## orthorhombic Ti<sub>5</sub>Si in Cmmm, orthorhombic
r2SCAN+SOC results
formation energy: -0.29 eV/atom

## rhombohedral GeIn<sub>2</sub>Te<sub>4</sub> in R-3m, rhombohedral
optB88-vdW results
density of states within about 0.2 eV of the Fermi level: 0.253 states/eV per atom

## cubic ScZnNiIn in F-43m, cubic
DFT (PBEsol) results
density of states within about 0.2 eV of the Fermi level: 0.495 states/eV per atom
mean Fermi velocity: 4.438 10⁵ m/s
shear modulus (Hill average): 42.48 GPa
Young's modulus (Hill average): 112.9 GPa
elastic constant C11: 136.4 GPa
elastic constant C12: 96.95 GPa

## trigonal MgTlO<sub>6</sub>I in P312, trigonal, pressure: 16 GPa
HSE06 hybrid DFT results
volume: 10.9 Å³/atom

## tetragonal YB<sub>2</sub>C<sub>2</sub> in I4/mcm, tetragonal
DFT (PBEsol) results
formation energy: -0.49 eV/atom

## rhombohedral SrRuPb<sub>2</sub>O<sub>6</sub> in R-3, rhombohedral
PBEsol+DMFT results
calculated band gap: 0.00 eV

## tetragonal Cu<sub>4</sub>Ag<sub>4</sub>Ge in I4/mmm, tetragonal
r2SCAN meta-GGA results
lowest optical phonon at the zone centre (negative if imaginary): 57.99 cm⁻¹

## chalcopyrite CuTlSe<sub>2</sub>
optB88-vdW results
remark: doubtful: it includes the strain energy of another functional's geometry
formation energy: -0.16 eV/atom
measured: formation enthalpy = -97.91 kJ/mol (298 K, EMF with Cu4RbCl3I2 solid electrolyte)

## Pd3Cu5 in Cmmm, +2.4% uniaxial strain along [001]
r2SCAN+SOC results
density of states within about 0.2 eV of the Fermi level: 0.354 states/eV per atom

## tetragonal SrAcAlO<sub>4</sub> in I4mm, tetragonal
r2SCAN meta-GGA results
formation energy: -3.41 eV/atom

## orthorhombic InAl<sub>3</sub>P<sub>2</sub>As<sub>2</sub> in Pmm2, orthorhombic
DFT-LDA results
volume: 22.4 Å³/atom

## monoclinic SrIn<sub>2</sub>I<sub>4</sub> in C2/m, monoclinic, pressure: 2 GPa
r2SCAN meta-GGA results
static dielectric constant: 14.1

## hexagonal Zr<sub>6</sub>GaAl in P-6m2, hexagonal
DFT (PBEsol) results
volume: 20.2 Å³/atom

## cubic LaCu<sub>4</sub>In in F-43m, cubic
LAK results
calculated band gap: 0.16 eV

## tetragonal LiInS<sub>2</sub> in P-4m2, tetragonal
r2SCAN meta-GGA results
volume: 22.6 Å³/atom
measured: LiInS2 (Pna21): volume = 22.43 Å³/atom (diffraction)

## trigonal YScGaN<sub>3</sub> in P3m1, trigonal
r2SCAN meta-GGA results
volume: 11.8 Å³/atom

## Ca6PtO8 in Fm-3m
DFT (PBEsol) results
calculated band gap: 1.87 eV

## monoclinic Mg<sub>6</sub>S<sub>5</sub>Se in C2/m, monoclinic
r2SCAN meta-GGA results
lattice constant a: 6.430 Å
lattice constant b: 11.14 Å
lattice constant c: 6.428 Å
density: 2.947 g/cm³
mean distance to the nearest neighbour: 2.587 Å
β of the conventional cell: 109.5 °

## tetragonal Sc<sub>2</sub>RhNi in P4/mmm, tetragonal
HSE06 hybrid DFT results
density of states within about 0.2 eV of the Fermi level: 0.386 states/eV per atom
mean Fermi velocity: 6.461 10⁵ m/s

## tetragonal VIrGa in I4mm, tetragonal
DFT (PBEsol) results
phonon-limited resistivity at 300 K: 34.5 μΩ cm

## orthorhombic Ag<sub>2</sub>PbSeTe<sub>2</sub> in Cmc2<sub>1</sub>, orthorhombic
PET-MAD-S 1.6 (machine-learned potential) results
bulk modulus: 40 GPa

## tetragonal NaCaP in P4/nmm, tetragonal
DFT (PBEsol) results
hole mass (harmonic mean over directions): 3.585 m_e

## SnSi2 in C2/m
HSE06 hybrid DFT results
calculated band gap: 0.79 eV

## orthorhombic Rh<sub>2</sub>Ni<sub>2</sub>MgIn<sub>3</sub> in Fmmm, orthorhombic
r2SCAN meta-GGA results
formation energy: -0.34 eV/atom

## Ti2Zr2BiSb in Cmcm
PET-OMat-S (machine-learned potential) results
formation energy: -0.30 eV/atom

## NiCu in P-6m2, on the lattice of PdCu
vdW-DF2 results
calculated band gap: 0.00 eV

## monoclinic Ca<sub>6</sub>SeS<sub>5</sub> in C2/m, monoclinic
r2SCAN+D3(BJ)-ATM results
formation energy: -2.52 eV/atom

## cubic Pt<sub>7</sub>Au in Fm-3m, cubic
AM05 results
remark: doubtful
density of states within about 0.2 eV of the Fermi level: 1.502 states/eV per atom

## A15 Nb<sub>3</sub>Ir
SCAN results
formation energy: -0.58 eV/atom

## AlBNP in Pmc21, +3% biaxial strain in the (100) plane
HSE06 hybrid DFT results
calculated smallest direct gap: 1.766 eV

## In2GaAlSb3P in P1
HSE06 hybrid DFT results
remark: doubtful: it includes the strain energy of another functional's geometry
energy of mixing from In2GaAlP4 and In2GaAlSb4 in the I-4 structure: 26.84 meV/atom

## orthorhombic AlGaNAs in Pmc2<sub>1</sub>, orthorhombic
PET-OMat-S (machine-learned potential) results
bulk modulus: 102 GPa